crystal	space group	case	functional	remark	result	experiment
Ru3Pt	I4/mmm, tetragonal	constrained to the Co3Pt lattice	PBEsol	-	density of states N(E) averaged over approximately EF ± 0.2 eV 0.776 states/eV per atom	-
C6H14N4O6	P21/c, monoclinic	-	rVV10	-	atomic volume 8.5 Å3/atom	volume 9.32 Å³/atom (200 K, diffraction)
Fe3Pt	Immm, orthorhombic	-	LDA	-	density of states N(E) averaged over approximately EF ± 0.2 eV 0.826 states/eV per atom; average band velocity magnitude at EF 3.266 10⁵ m/s; near-EF spin polarization -48.20 %; maximum site-projected spin moment 2.669 μB	Fe3Pt (Pm-3m): ordered moment 2.7 μB (for Fe)
Mg2Hg2S3Te	R3m	-	r2SCAN	doubtful: the gap is so narrow that the bands may be crossed or inverted	calculated electronic band gap 0.14 eV	-
WSnS4	Pmmn, orthorhombic	-	HSE06+D3(BJ)	doubtful: it includes the strain energy of another functional's geometry	heat of formation -0.38 eV/atom	-
KSnAs	P63mc	on the lattice of KSnSb	WC	-	calculated min. direct gap 0.525 eV	-
Nb3Mo13	Amm2	-2.4% biaxial strain in the (001) plane	N12	-	density of states N(E) averaged over approximately EF ± 0.4 eV 0.575 states/eV per atom	-
LiBiO2	P63/mmc, hexagonal	-	LDA+U	-	harmonic mean of the directional hole effective masses 1.513 m_0	-
ScGaAl2O6	P-3m1	-3% uniaxial strain along [0001]	GW (G0W0@PBE)	-	calculated min. direct gap 5.484 eV	-
PbGe3	P-4m2, tetragonal	+1% isotropic strain within the (110) plane	r2SCAN	-	atomic volume 27.4 Å3/atom	-
Ba4La4Sb3As	Amm2, orthorhombic	-	r2SCAN	-	atomic volume 37.5 Å3/atom	-
ZrRuFeSn	P-43m, cubic	-	HSE06	doubtful: it includes the strain energy of another functional's geometry	ΔE vs. F-43m order 4.150 meV/atom	-
TaNbB4	Cmmm, orthorhombic	-	PBEsol	-	atomic volume 9.1 Å3/atom	-
C10H8I2N2Pt	C2/c, monoclinic	-	HSE06+D3	-	calculated min. direct gap 2.600 eV	-
SrPb2	P21/m	-	PET-OMAD-S (machine-learned potential)	-	atomic volume 33.8 Å3/atom	-
Sr2MgI6	C2/m	-	rev-vdW-DF2	without LO-TO splitting	highest phonon wavenumber at q = 0 (without LO–TO splitting) 211 cm-1	-